Calculated properties

Compound & Space group & Case & measured & Functional & Calculated electronic band gap [eV] \\
\hline
Al$_2$N$_3$Sc & I$\bar{4}$m2 & -2.25% uniaxial strain along [100] & - & RS-DDH & 3.79 \\
P$_2$TaV & P$\bar{3}$m1 & - & - & HSEsol & 0.00 \\
Ba2Se3 & I41md & - & - & hybrid DFT (HSE06) & 1.64 \\
BaMg$_2$O$_3$ & Immm & -0.8% biaxial strain in the (100) plane & - & PBE0 & 5.49 \\
MgPd2Au & C2/m & - & - & hybrid DFT (HSE06) & 0.00 \\
Bi$_2$Te$_3$ & R$\bar{3}$c & - & Bi2Te3 (phase not stated): band gap = 0.15 eV (approximate value) & DD-RSH-CAM & 0.68 \\
CsYTl2I6 & R3 & - & - & GW (G0W0 from HSE06) & 4.98 \\
Br$_3$ClV & Pmn2$_1$ & - & - & PBEsol+SOC & 0.00 \\
hexagonal LiO & P63/mmc & +1.6% biaxial strain in the (0001) plane & unstrained LiO (P63/mmc): optical gap = 3.0 eV (powder, 295 K, UV/Vis diffuse reflectance) & TASK & 3.44 \\
Al$_3$Ru & Pmmn & on the lattice of AgAl3 & - & hybrid DFT (HSE06) & 0.00 \\
GePb$_4$Se$_2$Te$_3$ & R3m & on the lattice of Pb4SnSe2Te3 & - & hybrid DFT (HSE06) & 0.94 \\
Sr3ZnO4 & Cmmm & - & - & DFT (r2SCAN) & 2.47 \\
O$_2$V & P6$_3$/mmc & - & O2V (monoclinic): band gap = 0.7 eV (semiconducting phase below 67 C) & rVV10 & 0.00 \\
InOPS$_3$ & P1 & on the lattice of GaPOS3 & - & DFT (r2SCAN) & 2.80 \\
PdBi2 & Pa-3 & - & PdBi2 (phase not stated): band gap = 0 eV (a metal, no gap) & hybrid DFT (HSE06) & 0.00 \\
As$_2$Mg & I4$_1$22 & +3.6% shear strain between [110] and [001] & - & PBEsol+D3(BJ) & 0.72 \\